First-principles data

vdW-DF3-opt2 run on monoclinic Ag2MoI4O14 (C2/c) finished: mean atomic volume = 14 A^3/atom [measured: volume = 14.80 Å³/atom (293 K, diffraction)]
HSE06+D3 run on hcp Ru finished: mean atomic volume = 13 A^3/atom [measured: volume = 13.57 Å³/atom (diffraction)]
DFT (r2SCAN) run on monoclinic K2EuGeSe5 (P21/c) finished: a-axis length = 11.826 Å, unit-cell edge length b = 10.000 Å, lattice parameter c = 8.894 Å, β angle = 90.51 °
DFT-PBEsol run on monoclinic WO2 finished: mean atomic volume = 11 A^3/atom [measured: volume = 11.09 Å³/atom (diffraction)]
vdW-DF3-opt2 run on bixbyite In2O3 finished: mean atomic volume = 13 A^3/atom [measured: volume = 12.94 Å³/atom (diffraction)]
r²SCANh run on hexagonal FeGe (P6/mmm) finished: magnetic moment = 1.3 μB per atom [measured: FeGe (cubic B20, P213): saturation moment per atom = 0.5 μB]
hybrid DFT (HSE06) run on monoclinic Sr2CaWO6 (P21/c) finished: computed energy gap = 4.7 eV [measured: band gap = 3.6 eV (powder, diffuse reflectance)]
PET-MAD (a learned potential that was trained on r²SCAN), at its own relaxed structure and not DFT's run on C14 HfAl2 (P63/mmc) finished: formation energy per atom = -0.5 eV/atom
DFT (r2SCAN) run on tetragonal Na2MnGe2Se6 (I4/mcm) finished: computed smallest valence-to-conduction band separation at the same k-point = 1.62 eV
r²SCAN+rVV10 run on perovskite KZnF3 (Pm-3m) finished: formation energy per atom = -2.9 eV/atom
vdW-DF2 run on reedmergnerite (NaSi3BO8) finished: formation energy per atom = -2.8 eV/atom
HSEsol run on FeTe2O5Br (P21/c) finished: formation energy per atom = -1.2 eV/atom